First-principles data

## SnMgPAs (I212121, orthorhombic)
DFT-LDA results
calculated Eg (direct): 0.897 eV

## Zn7S4TeSe2 (Cm, monoclinic)
DFT (r2SCAN) results
electron effective mass: 0.16 m_e

## BeCaGe (F-43m, cubic)
TASK results
electron effective mass: 0.38 m_e

## ZnCuAuPt (Pmmm, orthorhombic)
hybrid DFT (HSE06) results
calculated band-gap energy: 0.00 eV

## rock salt tin(II) selenide
DFT-LDA results
cell volume per atom: 25.5 Å^3/atom
experimental value: volume = 27.27 Å³/atom (diffraction)

## Si3Sb4 (Fd-3m, cubic)
DFT (r2SCAN) results
ρ_calc: 5.178 g/cm³
average nearest-neighbour interatomic distance: 2.651 Å
unit-cell parameter a: 11.36 Å
average nearest-neighbor distance at the 4-coordinate Sb site: 2.719 Å

## Ga4NPAs2 (I-4, tetragonal)
DFT (r2SCAN) results
ρ_calc: 5.267 g/cm³
average nearest-neighbour interatomic distance: 2.157 Å
unit-cell parameter a: 5.334 Å
unit-cell edge length c: 10.50 Å
average first-shell bond length around the Ga site: 2.004 Å

## ZnSrBa (F-43m, cubic)
HISS results
remark: without LO-TO splitting
ω_max(Γ): 94 cm⁻¹

## Rb3HCl2 (P-3m1, trigonal)
DFT (r2SCAN) results
electron effective mass: 0.48 m_e

## AlGa2As3 (P3m1, trigonal)
CAM-B3LYP results
calculated Eg (direct): 4.018 eV

## Hf2ZnCaO6 (Imm2, orthorhombic)
DFT (r2SCAN) results
remark: without LO-TO splitting
ω_max(Γ): 805 cm⁻¹

## MoNbSiGe (Pmm2, orthorhombic)
DFT (PBEsol) results
D(E) averaged from about 0.2 eV below to about 0.2 eV above EF: 0.529 states/eV per atom

## Zn3CdSe2Te2 (Pm, monoclinic), biaxially strained by -3.6% in the (010) plane, cell otherwise fixed
DFT (PBEsol) results
remark: without LO-TO splitting
ω_max(Γ): 239 cm⁻¹

## MoYC2 (P63/mmc, hexagonal)
SG4 results
remark: without LO-TO splitting
ω_max(Γ): 624 cm⁻¹

## Na2MgZnAs2 (P-4m2)
hybrid DFT (HSE06) results
electron effective mass: 0.08 m_e

## AlGa2InP4 (Cm, monoclinic)
r²SCAN+rVV10 results
remark: doubtful: it includes the strain energy of another functional's geometry
ΔHf: -0.50 eV atom⁻¹

## KAu2SbSe4 (I-42m), on the lattice of KAg2SbSe4
DFT (r2SCAN) results
remark: without LO-TO splitting
ω_max(Γ): 225 cm⁻¹

## In2Al5As4Bi3 (R3m, rhombohedral), using the In2Al5As4Sb3 cell parameters
SCAN+rVV10 results
D(E) averaged from about 0.4 eV below to about 0.4 eV above EF: 0.083 states/eV per atom

## Sn2Nb (I4/mcm, tetragonal)
DFT (PBEsol) results
D(E) averaged from about 0.2 eV below to about 0.2 eV above EF: 0.636 states/eV per atom

## BiSbO3 (Pna21, orthorhombic), ε_[100] = +3%, uniaxial
DFT (PBEsol) results
lowest q = 0 optical phonon frequency ν_opt (minus sign if imaginary): 33.41 cm⁻¹
average high-frequency dielectric constant: 5.707
direction-averaged n(0): 2.389

## tungsten sulfide tetrachloride (P-1, triclinic)
r²SCAN+D3(BJ) results
remark: without LO-TO splitting
ω_max(Γ): 572 cm⁻¹

## Pt4AsP6N (P1, triclinic)
DFT (r2SCAN) results
calculated band-gap energy: 0.17 eV

## InKRb2Br4 (P2/m, monoclinic)
DFT (PBEsol) results
static dielectric constant ε0: 10.0

## Rb2HOBr (P21/m, monoclinic)
r²SCAN+D3(BJ)-ATM results
cell volume per atom: 25.8 Å^3/atom

## In6P2As3Sb (P-4m2, tetragonal)
DFT-LDA results
ΔHf: -0.18 eV atom⁻¹

## ZnBe3Se4 (P-43m, cubic), +1.5% equibiaxial strain in (110)
DFT (r2SCAN) results
ρ_calc: 4.465 g/cm³
average nearest-neighbour interatomic distance: 2.284 Å
shortest Be–X distance (X in the first shell): 2.265 Å
longest Be–X distance (X = first-shell neighbor): 2.289 Å
strain perpendicular to the (110) plane: -0.774 %

## Sc2Sn (P63/mmc), on the lattice of Ti2Sn
WC results
D(E) averaged from about 0.2 eV below to about 0.2 eV above EF: 1.256 states/eV per atom

## NbTaN2 (Fmmm, orthorhombic)
DFT (PBEsol) results
ΔHf: -0.78 eV atom⁻¹

## Cu2VNbGe4 (P4mm, tetragonal)
hybrid DFT (HSE06) results
calculated band-gap energy: 0.00 eV

## Al2ZnHf (P4/mmm, tetragonal)
DFT (r2SCAN) results
D(E) averaged from about 0.2 eV below to about 0.2 eV above EF: 0.235 states/eV per atom
mean magnitude of the group velocity on the Fermi surface: 8.773 10⁵ m/s
isotropically averaged Drude plasma energy: 5.904 eV
free-carrier plasma energy in the ab plane: 5.777 eV
Drude plasma frequency for light polarized along c: 6.151 eV
mean ρ0 × λ over crystal directions: 14.33 10⁻¹⁶ Ω m²

## CuInTe2 (I-42d), -2% uniaxial strain along [100]
r²SCAN+SOC results
calculated Eg (direct): 0.225 eV
experimental value: unstrained CuInTe2 (chalcopyrite, I-42d): band gap = 0.95 eV (298 K)

## Mg3AgAl3Ge2 (P-62m)
DFT-LDA results
D(E) averaged from about 0.2 eV below to about 0.2 eV above EF: 0.313 states/eV per atom